formula, space group, system, measured, theory, remark, result
Na2CuAsS4, I-42m, -, -, r2SCAN, -, formation enthalpy -0.6 eV per atom
Fr4Br3I, Cmmm, -, -, r2SCAN+SOC, -, theoretical smallest valence-to-conduction band gap at the same k-point 3.844 eV
Pd2B, Pnnm, -1.2% (100) biaxial strain, -, LDA, -, density of states N(E) averaged over approximately EF ± 0.2 eV 0.274 states/eV per atom
CaNi3, R-3m, -, -, OFR2, -, formation enthalpy -0.1 eV per atom
LaSc2NO2, P-3m1, -, -, PBEsol, -, cell volume per atom 13 Å³/atom
NaHS, P21/m, -, -, PBEsol, without LO-TO splitting, highest-frequency Γ mode without LO–TO splitting 2502 1/cm
cubic antiperovskite Sr3GeO, Pm-3m, -, -, HSE06, -, theoretical electronic band gap 0.2 eV
LaSc2In3, P4/mmm, -, -, PBEsol, -, crystal density 6.592 g/cm3; average nearest-neighbor distance 3.103 Å; a 3.596 Å; c-axis lattice parameter 11.17 Å; mean distance d_avg of the 8 nearest atoms from the Sc site 3.052 Å
HfNbC2, P-6m2, -, -, r2SCAN, -, resistivity–mean free path product in the basal plane 25.66 10⁻¹⁶ Ω m²; ρλ along the c-axis 8.700 10⁻¹⁶ Ω m²
ReAlGe, P4/nmm, -, -, r2SCAN, -, formation enthalpy -0.2 eV per atom
Mg5S3SeTe, Imm2, -, -, LDA, -, cell volume per atom 25 Å³/atom
Zn4SeS2Te, Cm, -, -, HISS, -, cell volume per atom 22 Å³/atom
Pb2GeSn, P3m1, -, -, r2SCAN, -, lowest optical-branch frequency at the BZ center (negative for an imaginary mode) 20.26 1/cm
BaLaAuS3, Cmcm, -, -, PBEsol, -, "lowest optical-branch frequency at the BZ center (negative for an imaginary mode) 33.51 1/cm; orientationally averaged electronic relative permittivity εr,∞ 7.333; polarization-averaged long-wavelength refractive index 2.708"
diiron phosphide, I4/mcm, -, "Fe2P (hexagonal, P-62m): saturation moment per atom 0.98 μB", HSE06, -, magnetic moment 1.9 μ_B/atom
Ba3ZrSn2O9, P-3m1, -, -, PET-MAD-S 1.6 (machine-learned potential), -, cell volume per atom 14 Å³/atom
FeCo4Mn, P6/mmm, -, -, r2SCAN, doubtful, density of states N(E) averaged over approximately EF ± 0.2 eV 0.828 states/eV per atom; spin polarization near EF -47.25 %; max. atomic spin moment ms 3.878 μB
Ag2LuGaSe4, I-4, -, -, PET-MAD-S 1.6 (machine-learned potential), -, bulk modulus K 50 GPa
Tl3In2Cl2Br3, Cm, +1.2% (001) biaxial strain, -, r2SCAN, without LO-TO splitting, highest-frequency Γ mode without LO–TO splitting 122 1/cm
MgIrZn2, I4/mmm, -, -, PET-MAD-S 1.6 (machine-learned potential), -, bulk modulus K 125 GPa
Hf2Sn3S4Se6, P3m1, -, -, rev-vdW-DF2, -, cell volume per atom 25 Å³/atom
V3Cr2, Fmmm, -, -, LDA, -, density of states N(E) averaged over approximately EF ± 0.4 eV 1.188 states/eV per atom
Zr2CdC, P63/mmc, in the unit cell of Zr2InC, -, AM05, -, density of states N(E) averaged over approximately EF ± 0.2 eV 0.735 states/eV per atom
Al4AsSb3, Amm2, -, -, PBEsol, -, formation enthalpy -0.2 eV per atom
La2Al2O2Se3S, Pmc21, -, -, SevenNet-0 (machine-learned potential), -, bulk modulus K 63 GPa
CaBi2HfO6, R3, -, -, MN15, -, cell volume per atom 15 Å³/atom
rock-salt CaTe, Fm-3m, +3% biaxial strain in the (110) plane, unstrained CaTe (Fm-3m): optical gap 4.1 eV, vdW-DF-cx, -, theoretical electronic band gap 1.7 eV
scandium niobate, C2/m, +2.4% (001) biaxial strain, "unstrained ScNbO4 (monoclinic wolframite-type, P2/c): band gap 4.8 eV (powder, UV-vis diffuse reflectance)", GW (G₀W₀@PBEsol), -, theoretical smallest valence-to-conduction band gap at the same k-point 5.533 eV
indium niobate, F-43m, in the unit cell of YNbO4, "unstrained InNbO4 (P2/c): highest zone-centre phonon 817 cm⁻¹ (powder, Raman spectroscopy)", r2SCAN+D3(BJ), without LO-TO splitting, highest-frequency Γ mode without LO–TO splitting 879 1/cm
MgSiO3, Ibam, -, "MgSiO3 (enstatite, Pbca): band gap 8.8 eV (300 K, normal-incidence specular reflectance)", GW (G₀W₀@r2SCAN), -, theoretical electronic band gap 7.4 eV
BaLaTe2, R-3m, -, -, MACE-MPA-0 (machine-learned potential), -, Hill shear modulus 22.90 GPa; E_Hill 58.13 GPa; single-crystal elastic constant C11 71.51 GPa; single-crystal elastic constant C12 21.72 GPa; single-crystal elastic constant C13 33.59 GPa; single-crystal elastic constant C33 57.45 GPa
w-boron nitride, P63mc, -0.5% (11-20) biaxial strain, "unstrained BN (hexagonal (h-BN), P63/mmc): band gap 5.8 eV (reflection)", HSE06, -, theoretical electronic band gap 6.6 eV